formula  symmetry  case  functional  volume [Å³ per atom]  experimental value
rock-salt HfC  Fm-3m  -  DFT (LDA)  12.0  -
Pt$_3$SSe$_5$  #146  +1.5% biaxial strain in the (0001) plane  PBE+D3(BJ)  19.6  -
LuNiO$_4$Sc  #107  -  DFT-PBEsol  10.7  -
KLaO$_6$Sn$_2$  #121  -  MACE-MPA-0 (machine-learned potential)  13.6  -
SrPbZr2O6  Pmm2  -  MACE-MPA-0 (machine-learned potential)  15.1  -
LuAgOS  I-4m2  -  DFT-PBE  17.7  -
Cu2SnWO6  R-3  -  DFT-PBEsol  10.9  -
rutile-type O$_2$Zr  -  -  DFT-PBEsol  12.7  O2Zr (P21/c): volume 11.72 Å³/atom (diffraction)
O$_3$SrTi  #38  -1% biaxial strain in the (010) plane  DFT-PBE  12.2  unstrained O3SrTi (Pm-3m): volume 11.91 Å³/atom (diffraction)
Au$_2$CdIrZn$_4$  #166  -  DFT-PBEsol  15.2  -
Li$_2$O$_6$TiW  #146  -  PET-OMat-S (machine-learned potential)  11.0  -
MgO$_3$Si  #8  -0.75% biaxial strain in the (100) plane  DFT-PBEsol  10.0  unstrained MgO3Si (Pbca): volume 10.41 Å³/atom (diffraction)